FH$_{2}$Sc in P4/mmm, in the InH$_{2}$F lattice | GGA-PBE | lowest optical phonon frequency at Γ (imaginary shown as negative) -439.8 cm-1
ruthenium metal | GGA-PBEsol | average volume per atom 13 A^3/atom [measured: volume 13.57 Å³/atom (diffraction)]
Ni2CuSn in P3m1, -3% biaxial strain in the (0001) plane | GGA-PBE | a 4.112 Å | unit-cell parameter c 10.67 Å | mass per unit volume 9.550 g cm⁻³ | mean distance to the closest neighbouring atom 2.513 Å | distance from tin to the closest atom in its first coordination shell 2.501 Å | maximum distance from Sn to its first-shell neighbors 3.037 Å
WMoGe2Si2 in Cm, +2% biaxial strain in the (001) plane | GGA-PBEsol | maximum distance from W to its first-shell neighbors 2.782 Å | strain perpendicular to the (001) plane -0.683 %
MoNb$_{2}$W in Cmm2 | GGA-PBE | maximum distance from Mo to its first-shell neighbors 3.227 Å
GeNb$_{2}$O$_{2}$, nanosheet | SCAN | WF 5.3 eV
MnGaTaO5 in C2/c | r²SCAN | largest on-site spin moment 4.580 μB
CTe$_{2}$Zr$_{2}$ in I4/mmm | rev-vdW-DF2 | mass per unit volume 5.725 g cm⁻³ | mean distance to the closest neighbouring atom 2.547 Å | a 4.490 Å | unit-cell parameter c 12.94 Å | average nearest-neighbor distance at the 2-coordinate Zr site 2.245 Å